DFT results

| compound | symmetry | case | functional | V/N [Å3/atom] | expt. |
|---|---|---|---|---|---|
| wurtzite cadmium selenide | P6₃mc | - | revPBE+D3(BJ) | 28.4 | volume 28.05 Å³/atom (diffraction) |
| matlockite PbFCl | - | - | LDA | 18.9 | volume 20.31 Å³/atom (diffraction) |
| ordered AlSe₀.₅S₀.₅ | P6̄m2 | - | PBE+D4 | 22.8 | - |
| ordered Ge₁.₅Si₁.₅N₄ | Pm | (001) biaxial strain, ε = -0.75% | PBEsol | 11.3 | - |
| fcc chromium | - | - | PBE | 11.9 | volume 12.46 Å³/atom (diffraction) |
| HfZrN2 | R-3m | - | PET-OMAD-S (machine-learned potential) | 11.6 | - |
| Hg6Si2O7 | C2/m | +1.6% uniaxial strain along [100] | PBE+D3(BJ) | 17.3 | unstrained Hg6Si2O7 (C2/m): volume 16.74 Å³/atom (diffraction) |
| rock-salt lanthanum monotelluride | - | - | AM05 | 32.7 | volume 33.32 Å³/atom (diffraction) |
| wurtzite indium arsenide | - | - | PET-OMAD-S (machine-learned potential) | 28.3 | InAs (F-43m): volume 27.79 Å³/atom (diffraction) |
| NiRu | P4/mmm | - | LDA | 11.6 | - |
| Hf2CN | R-3m | +1.5% uniaxial strain along [0001] | PBEsol | 11.9 | - |
| B1 tantalum carbide | - | - | r2SCAN | 11.1 | volume 11.04 Å³/atom (diffraction) |